Benchmark for CsBaCr3F12 (C2/c)

Volume: calculated: r2SCAN+U 15.46 Å³/atom | experiment: 15.51 Å³/atom (diffraction)